Computed values

1. tetragonal Sr2ZrSnO6 (space group I4/m): DFT (r2SCAN) (remark: doubtful: it includes the strain energy of another functional's geometry) E_form -3.05 eV/atom
2. monoclinic Pb5Se3Te2 (space group C2/m), +0.5% biaxial strain in the (001) plane: DFT (PBEsol) strain energy per atom 0.420 meV/atom, ⟨σ∥⟩ (tension positive) 0.460 GPa
3. monoclinic IrCoSi2 (space group P21), -1% uniaxial strain along [100]: PET-OMat-S (machine-learned potential) mean atomic volume 12.3 Å3/atom
4. monoclinic zinc hexafluorostannate (space group Pm), -1.5% biaxial strain in the (100) plane: DFT (PBE) unit-cell parameter a 4.213 Å, b 5.602 Å, lattice constant c 4.974 Å, density 4.619 g/cm³, average nearest-neighbor distance 1.949 Å, shortest bond length from Zn to its first coordination sphere 1.839 Å
5. cubic zirconium(IV) nitride (space group I-43d): PET-OMat-S (machine-learned potential) E_form -1.47 eV/atom
6. cubic Ti4CN3 (space group Pm-3m), at 10 GPa: DFT (PBEsol) DOS within ~0.2 eV of EF 0.349 states/eV per atom
7. tetragonal InSc2AlN4 (space group P-4m2), +1.5% biaxial strain in the (001) plane: DFT (LDA) electron band mass 0.33 m_e
8. monoclinic Cd3ZnS3Se (space group Pm), +2.25% uniaxial strain along [010]: DFT (r2SCAN) electron band mass 0.15 m_e
9. orthorhombic HfZr3O8 (space group Amm2): PBE0@PBE calculated band gap Eg 6.87 eV
10. rock-salt potassium bromide: DFT (PBE) mean atomic volume 37.7 Å3/atom; vs experiment: volume = 35.94 Å³/atom (diffraction)
11. h-boron nitride (space group P63/mmc), started as P63/mmc: DFT (PBE) (remark: doubtful: it includes the strain energy of another functional's geometry) energy per atom referenced to the Fmm2 structure 0.290 meV/atom
12. cubic LiRhIn2 (space group Fm-3m): DFT (PBEsol) DOS within ~0.2 eV of EF 0.367 states/eV per atom, average vF 9.065 10⁵ m/s, modulus of rigidity (Hill average) 42.32 GPa, E_Hill 111.9 GPa, single-crystal elastic constant C11 129.7 GPa, single-crystal elastic constant C12 92.24 GPa